Simulation summary

Sn2Si3C5 in Cm, uniaxial strain ∥ [010]: +2.4%
functional: MACE-MPA-0 (machine-learned potential)
mean atomic volume: 12.8 Å^3/atom

Zr3Co3Ge2Si in P-6
functional: DFT-PBEsol
mean atomic volume: 14.8 Å^3/atom

NbWO4 in P21/c, at 2 GPa
functional: DFT-PBE
mean atomic volume: 10.6 Å^3/atom

InN
functional: DFT-PBEsol
mean atomic volume: 15.5 Å^3/atom
experiment: volume 15.39 Å³/atom (diffraction)

NbZrO4 in P4/mmm, uniaxial strain ∥ [110]: +2.4%
functional: DFT-PBE
mean atomic volume: 11.0 Å^3/atom

Ta5NbC3 in Cm, (100) biaxial strain, ε = -2%
functional: DFT-r2SCAN
mean atomic volume: 13.5 Å^3/atom

Ta2N2PCl in Pc, (010) biaxial strain, ε = +2%
functional: DFT-PBE
mean atomic volume: 15.0 Å^3/atom

Ag2Cu3InSn2 in Pm, (100) biaxial strain, ε = +2%
functional: DFT-r2SCAN
mean atomic volume: 18.4 Å^3/atom

CeYCo6B4 in P6/mmm
functional: DFT-PBEsol
mean atomic volume: 10.6 Å^3/atom

MgZn2O3 in Imm2
functional: DFT-PBEsol
mean atomic volume: 11.8 Å^3/atom

PdNi7 in Pmmm, (001) biaxial strain, ε = +1.5%
functional: MEAM (force field)
mean atomic volume: 11.7 Å^3/atom

Ti3AlN4 in Pm-3m
functional: PET-OMat-S (machine-learned potential)
mean atomic volume: 9.4 Å^3/atom